TiGeSi (P4/mmm); GGA-PBEsol; average DOS within approximately ±0.2 eV of the Fermi level 0.817 states/eV per atom; polarization-averaged intraband plasma energy 5.395 eV; basal-plane Drude plasma energy ħω_p 5.465 eV; free-carrier plasma energy in the c direction 5.252 eV; direction-averaged ρλ 8.801 10⁻¹⁶ Ω m²; ρλ figure of merit for basal-plane transport 8.570 10⁻¹⁶ Ω m²
rhombohedral FeLaO3 (R-3c), -1.2% biaxial strain in the (0001) plane; BEEF-vdW (remark: doubtful); volume 12 Å3/atom; vs experimental value: unstrained FeLaO3 (Pnma): volume = 12.10 Å³/atom (50 K, diffraction)
Na2InLaIBr5 (P1); PET-MAD-S 1.6 (machine-learned potential); volume 36 Å3/atom
CuInLa2 (Fm-3m); HSE; calculated band-gap energy 0.0 eV
BiTi3 (Pm-3n); GGA-PBEsol (remark: without LO-TO splitting); top zone-centre optical mode 297 cm-1
ordered Mg0.5Zn0.5O (R3m), at 6 GPa; HSE06+BSE; n_BSE(589 nm) 1.996
Be2SrP2 (P-3m1); r²SCAN (remark: doubtful); lattice thermal conductivity in the c direction at room temperature 10.01 W m⁻¹ K⁻¹
Ag3NO3S (R3c); GGA-PBEsol; calculated band-gap energy 1.6 eV